r²SCAN+D3(BJ) gives HfSSe (P3m1) (remark: without LO-TO splitting) a highest Γ-point phonon frequency of 324 cm⁻¹. GGA-PBEsol gives LaAgZn2 (R-3m) a DOS within ~0.2 eV of EF of 0.836 states/eV per atom, an average electron speed at the Fermi level of 4.101 10⁵ m/s, a G_VRH of 20.35 GPa, a Young's modulus (Voigt–Reuss–Hill average) of 55.44 GPa, an elastic constant C11 of 122.2 GPa and an elastic constant C12 of 60.23 GPa. B1WC gives ordered InAs0.4P0.6 (R3m) a calculated direct gap Eg,dir of 0.780 eV. In experiments on InAs0.4P0.6 (alloy, F-43m), the band gap is 0.93 eV (film, 4 K, photoluminescence). GGA-PBEsol gives Mg4MnSe2Te3 (Imm2) (remark: not the ground state) a formation energy from the elements of -0.78 eV atom⁻¹. HSE12 gives RbNa2Sc3Se6 (Cm) a calculated VBM–CBM gap of 2.66 eV. r²SCAN predicts that ordered Mg0.5Cd0.5Te (P-4m2) (biaxial ε∥ = +3%, (001) plane) has a lowest zone-centre optic mode frequency (negative when imaginary) of 49.49 cm⁻¹, an average lattice thermal conductivity at 300 K of 6.514 W/m·K, a lattice contribution to the thermal conductivity normal to the c axis at 300 K of 6.957 W/m·K, a κL along the c axis at 300 K of 5.628 W/m·K and an average κL at 300 K (isotopically pure) of 6.700 W/m·K. HSE gives BaRuAs (P4/nmm) (+2% (001) biaxial strain, out-of-plane dimension fixed) a calculated VBM–CBM gap of 0.00 eV. GGA-PBEsol predicts that BeZn3STe3 (R3m) has a static dielectric constant of 10.7. PET-OMat-S (machine-learned potential) predicts that Ba4BiTe2Br (I4/mmm) has an incompressibility of 25 GPa. r²SCAN predicts that VSi (Pnma) (remark: without LO-TO splitting) has a highest Γ-point phonon frequency of 489 cm⁻¹. PET-OMAD-S (machine-learned potential) gives Cu2ZnAsS4 (I-42m) an elastic constant C44 of 18.95 GPa, a ν (Hill average) of 0.392, a longitudinal sound velocity vl (polycrystalline) of 4.832 km s⁻¹, a polycrystalline transverse sound velocity of 2.037 km s⁻¹ and an elastic Debye temperature θD of 257.9 K. GGA-PBEsol predicts that Na2CdZn3AlGaTe8 (P1) has a D_calc of 4.833 g cm⁻³, an average nearest-neighbor distance ⟨dNN⟩ of 2.677 Å, an a-axis length of 7.301 Å, a length of lattice vector b of 7.617 Å, a c-axis lattice parameter of 9.095 Å and a mean distance between the Te site and its first-shell neighbors of 2.724 Å. PET-MAD-S 1.6 (machine-learned potential) predicts that Al2B3N5 (R3m) (-1.5% biaxial strain in the (0001) plane) has an E(ε) − E(0) of 7.577 meV atom⁻¹ and a mean in-plane normal stress in the tension-positive convention of -10.89 GPa. HISS predicts that Sr3PbO4 (Amm2) has a calculated VBM–CBM gap of 3.02 eV. r²SCAN gives TaNi2Al (Fm-3m) a DOS within ~0.2 eV of EF of 0.541 states/eV per atom and an average electron speed at the Fermi level of 3.761 10⁵ m/s. GGA-PBEsol gives In5NP2As2 (R3m) an elastic constant C44 of 24.95 GPa, a ν (Hill average) of 0.319, an estimated Vickers hardness (empirical correlation) of 4.134 GPa, a longitudinal sound velocity vl (polycrystalline) of 4.346 km s⁻¹, a polycrystalline transverse sound velocity of 2.241 km s⁻¹ and an elastic Debye temperature θD of 257.7 K. LDA gives HfSi7 (Fm-3m) a DOS within ~0.2 eV of EF of 0.381 states/eV per atom. HSE predicts that Mg2Hf4CN (P-3m1) has a DOS within ~0.2 eV of EF of 0.376 states/eV per atom. GGA-PBEsol predicts that Zr2CO (Pmma) has a calculated VBM–CBM gap of 0.00 eV. PET-OMat-S (machine-learned potential) predicts that CaPtCuSi2 (I-4m2) has a lowest zone-centre optic mode frequency (negative when imaginary) of 97.59 cm⁻¹. HSE gives Ba3SiSe3SO (Cm) (remark: doubtful: it includes the strain energy of another functional's geometry) a Ba3SiS4O–Ba3SiSe4O mixing energy (R3m endmembers as reference) of -3.780 meV atom⁻¹. vdW-DF-cx predicts that Zn3Al (P-1) (remark: doubtful: it relaxed to a cell whose proportions differ from the given one's by over 8%) has an atomic volume of 14.7 A^3/atom. GGA-PBEsol predicts that ZrTiV2O8 (P1) has an incompressibility of 190 GPa. LDA predicts that rock-salt MgSe (Fm-3m) has an atomic volume of 20.1 A^3/atom. AM05 predicts that SnHfSi2O7 (C2) has an average ε∞ of 4.040 and a mean long-wavelength refractive index of 2.010. LDA predicts that Mo2IrNi (Pmmm) has a formation energy from the elements of -0.17 eV atom⁻¹. AM05 predicts that CaNbO3 (I4/mcm) has a DOS within ~0.4 eV of EF of 0.308 states/eV per atom. r²SCAN predicts that In3Al3P5Sb (P3m1) (remark: without LO-TO splitting) has a highest Γ-point phonon frequency of 443 cm⁻¹. PBE0 gives monoclinic Cu2SiS3 (uniaxial strain ∥ [001]: +2.4%) a calculated direct gap Eg,dir of 3.024 eV, an E(ε) − E(0) of 3.294 meV atom⁻¹ and a tension-positive uniaxial stress of 2.491 GPa. Experiment gives unstrained Cu2SiS3 (Cc) a band gap of 2.56 eV (powder). rVV10 predicts that Pb2TiF8 (C2/m) has a calculated VBM–CBM gap of 2.98 eV. r²SCAN gives AgCd2Ga (R3m) a lowest zone-centre optic mode frequency (negative when imaginary) of 45.99 cm⁻¹. HSE gives LaNiGe2Sn (I4mm) (in the unit cell of LaPtGe2Sn) (remark: without LO-TO splitting) a highest Γ-point phonon frequency of 196 cm⁻¹.